First-principles data

crystal; symmetry; system; method; remark; result; lab value
InSbTeO6; P312, trigonal; -; hybrid DFT (HSE06); doubtful: two programs disagree under PBEsol; cell length c 6.314 Å; -
LiZn2GaAl; F222, orthorhombic; -; DFT (r2SCAN); doubtful: the k-mesh, or the interpolation on it, may be too coarse; "lattice parameter a 5.414 Å; lattice parameter b 5.376 Å"; -
Y2CoPtC; P4/mmm, tetragonal; -; DFT (LDA); -; density of states within about 0.4 eV of the Fermi energy 0.496 states/eV per atom; -
Ir4Bi3SbP4; P1, triclinic; -; PET-OMat-S (machine-learned potential); -; volume per atom 20.0 Å³ per atom; -
LiCaP; P-62m, hexagonal; -; PET-MAD-S 1.6+D3(BJ) (machine-learned potential); without LO-TO splitting; highest phonon wavenumber at q = 0 (without LO–TO splitting) 392 cm⁻¹; -
Ca3SeC3; Cmmm, orthorhombic; -; PET-MAD-S 1.6+D3(BJ) (machine-learned potential); -; B_0 59 GPa; -
ordered Cu2HgSi0.5Ge0.5S4; Pm, monoclinic; uniaxial strain ε = -1% along [100]; hybrid DFT (HSE06); without LO-TO splitting; highest phonon wavenumber at q = 0 (without LO–TO splitting) 518 cm⁻¹; -
AlB2N3; P63mc; -0.5% biaxial strain in the (0001) plane; DD-RSH-CAM; -; computed bandgap 5.99 eV; -
Ta2O5; Cmmm; at 1.5 GPa; HSE06+BSE; -; "binding energy of the first direct exciton 0.505 eV; n(589 nm) with excitonic effects 2.369"; Ta2O5 (phase not stated) at ambient pressure: refractive index = 2.24 (single crystal, at 514.5 nm)
CoPdSi; F-43m, cubic; -; DFT-PBEsol; -; "elastic stiffness constant C44 49.10 GPa; ν_H 0.348; isotropic aggregate V_P 5.954 km s⁻¹; shear sound speed (polycrystalline) 2.872 km s⁻¹; elastic-constant Debye temperature T_D 404.9 K"; -
full-Heusler NbFe2Al; -; biaxially strained by -2% in the (110) plane; DFT (r2SCAN); -; "ΔE vs. the undeformed cell 16.53 meV atom⁻¹; half-trace of the in-plane stress tensor (compression negative) -10.54 GPa"; -
ScPdGa; P-6m2, hexagonal; -; PET-OMat-S (machine-learned potential); -; B_0 95 GPa; -
K2LaYO4; P2/m, monoclinic; shear strain of +3.38% between the [010] and [001] directions; DFT-PBEsol; without LO-TO splitting; highest phonon wavenumber at q = 0 (without LO–TO splitting) 480 cm⁻¹; -
Mn3MoRu2; P4/mmm, tetragonal; -; DFT (r2SCAN); doubtful; computed bandgap 0.00 eV; -
Ir2InPb; P4/mmm, tetragonal; fixed Ir2InGa cell; MACE-MPA-0 (machine-learned potential); without LO-TO splitting; highest phonon wavenumber at q = 0 (without LO–TO splitting) 236 cm⁻¹; -
CsPbBr3; I4/mcm, tetragonal; -; HISS; -; volume per atom 40.5 Å³ per atom; CsPbBr3 (Pnma): volume = 39.66 Å³/atom (293 K, diffraction)
TiHf3Mo2C3; P3m1, trigonal; -; revTPSS; -; density of states within about 0.2 eV of the Fermi energy 0.948 states/eV per atom; -
Cd3SSeTe; P3m1; -; DFT (LDA); -; density of states within about 0.2 eV of the Fermi energy 0.220 states/eV per atom; -
cubic BAs; -; at 12 GPa; DFT-PBEsol; -; volume per atom 12.6 Å³ per atom; BAs (F-43m) at ambient pressure: volume = 13.63 Å³/atom (diffraction)
Tl2BiOF5; I4mm, tetragonal; -; DFT-PBEsol; -; "lowest ω_opt(Γ) (< 0 if imaginary) -43.89 cm⁻¹; ε_∞ (isotropic average) 3.234; orientationally averaged refractive index in the long-wavelength limit 1.798"; -
ZrInZn2; P4/mmm, tetragonal; -; LAK; doubtful; ⟨v_F⟩ 6.483 10⁵ m/s; -
SrN2; I4/mmm, tetragonal; -; DFT (r2SCAN); -; B_0 78 GPa; bulk modulus = 78 GPa (298 K, synchrotron powder XRD in a diamond-anvil cell)
Ta2Ti3Ir; R-3m, rhombohedral; -; SevenNet-0 (machine-learned potential); -; "G_VRH 31.47 GPa; Hill Young's modulus E_H 88.65 GPa; elastic stiffness constant C11 174.9 GPa; elastic stiffness constant C12 126.6 GPa; elastic stiffness constant C13 166.6 GPa; elastic stiffness constant C33 305.6 GPa"; -
Sr2TiPbO6; C2/m, monoclinic; -; hybrid DFT (HSE06); -; computed E_g (direct) 3.262 eV; -
Ga2Al3N5; Imm2; at 5 GPa; DFT (r2SCAN); -; volume per atom 10.6 Å³ per atom; -
ordered CdS0.2Se0.2Te0.6; R3m, rhombohedral; -; DD-r2SCANH; -; computed E_g (direct) 1.299 eV; -
Li3TaSe4; P-43m, cubic; -; DFT-PBEsol; -; volume per atom 29.9 Å³ per atom; -
Co2PbGe2; P-3m1, trigonal; -; DFT (LDA); -; formation enthalpy 0.15 eV atom⁻¹; -
FeMg2; Cmcm, orthorhombic; -; DFT-PBEsol; -; formation enthalpy 0.24 eV atom⁻¹; -
GaTaO4; F-43m, cubic; -; r2SCAN+D3(BJ)-ATM; -; volume per atom 24.9 Å³ per atom; -
MgAuZn; Pm, monoclinic; fixed MgRhZn cell; hybrid DFT (HSE06); -; density of states within about 0.2 eV of the Fermi energy 0.209 states/eV per atom; -
BaZnO2; Cmcm; +3% biaxial strain in the (010) plane; DFT (r2SCAN); -; "maximum first-shell O–neighbour separation r_max 2.038 Å; strain perpendicular to the (010) plane -2.123 %"; -